GeSi3O8 (Cmmm), -1.5% biaxial strain in the (010) plane
functional: DFT (PBE)
lattice parameter a: 5.959 angstrom
lattice parameter b: 6.128 angstrom
unit-cell parameter c: 5.412 angstrom
calculated density: 4.788 g cm⁻³
mean nearest-neighbour distance: 1.773 angstrom
distance from germanium to the closest atom in its first coordination shell: 1.846 angstrom

HfOs2 (#194)
functional: r2SCAN meta-GGA
average DOS within approximately ±0.4 eV of the Fermi level: 0.825 states/eV per atom

HfGeO4 (P-421m)
functional: HSE06 hybrid DFT
computed direct band gap: 4.024 eV

YAl2N3 (#164)
functional: PET-OMat-S (machine-learned potential)
formation energy per atom: -1.2 eV/atom

FeCoB2 (I-4m2), +1% uniaxial strain along [100]
functional: PET-OMat-S (machine-learned potential)
strain energy Es: 0.660 meV/atom
axial stress under uniaxial loading (tensile positive): 2.696 GPa

NaLaTi2O6 (#225), under 12 GPa
functional: r2SCAN meta-GGA
bulk elastic modulus: 250 GPa

BaCoF4 (#36), +1% biaxial strain parallel to (001)
functional: MACE-MPA-0 (machine-learned potential)
volume per atom: 16 A^3/atom
expt.: unstrained BaCoF4 (Cmc21): volume = 15.02 Å³/atom (diffraction)

Ge3Si2C (#156), -0.5% biaxial strain parallel to (0001)
functional: GFN1-xTB (tight binding)
volume per atom: 20 A^3/atom

Cs2TiF6 (#164), -0.75% biaxial strain parallel to (0001)
functional: LDA+SOC
computed bandgap energy: 5.0 eV

Pb3S2Te (I4/mmm)
functional: r²SCAN+rVV10
volume per atom: 29 A^3/atom

AlBNAs (#187), under 0.5 GPa
functional: HSEsol
computed bandgap energy: 0.3 eV

B2 TiRu
functional: DFT (PBE)
average DOS within approximately ±0.2 eV of the Fermi level: 0.274 states/eV per atom
G_VRH: 108.1 GPa
polycrystalline Young's modulus (Hill): 277.8 GPa
elastic constant C11: 412.8 GPa
elastic constant C12: 116.0 GPa
elastic constant C44: 87.30 GPa